DFT results

According to Tersoff (force field), α-germanium has a G_Hill of 57.92 GPa, a Young's modulus (Voigt–Reuss–Hill average) of 138.5 GPa, an elastic tensor component C11 of 138.3 GPa, an elastic tensor component C12 of 44.65 GPa, an elastic tensor component C44 of 66.79 GPa and a Hill-averaged Poisson ratio of 0.196. When Ge (Fd-3m) is measured, the shear modulus is 55.3 GPa, the Young's modulus is 128 GPa, the C11 is 128.5 GPa, the C12 is 48.3 GPa (single crystal, 298 K), the C44 is 66.66 GPa (single crystal, 298 K) and the Poisson's ratio is 0.207 (isotropic average of measured elastic constants).
According to PET-OMat-S (machine-learned potential), Mg2Zn2S3Te [P3m1] has a G_Hill of 21.51 GPa, a Young's modulus (Voigt–Reuss–Hill average) of 56.57 GPa, an elastic tensor component C11 of 78.59 GPa, an elastic tensor component C12 of 35.52 GPa, an elastic tensor component C13 of 32.78 GPa and an elastic tensor component C33 of 101.4 GPa.
At the SevenNet-l3i5 (machine-learned potential) level, LiBSe2 [P3m1] shows a G_Hill of 13.02 GPa, a Young's modulus (Voigt–Reuss–Hill average) of 35.85 GPa, an elastic tensor component C11 of 71.91 GPa, an elastic tensor component C12 of 49.84 GPa, an elastic tensor component C13 of 22.64 GPa and an elastic tensor component C33 of 102.3 GPa.
At the DFT-PBEsol level, geikielite (magnesium metatitanate) [R-3] (in the MgGeO3 lattice) shows a G_Hill of 95.85 GPa, a Young's modulus (Voigt–Reuss–Hill average) of 249.1 GPa, an elastic tensor component C11 of 368.7 GPa, an elastic tensor component C12 of 179.6 GPa and an elastic tensor component C13 of 121.8 GPa.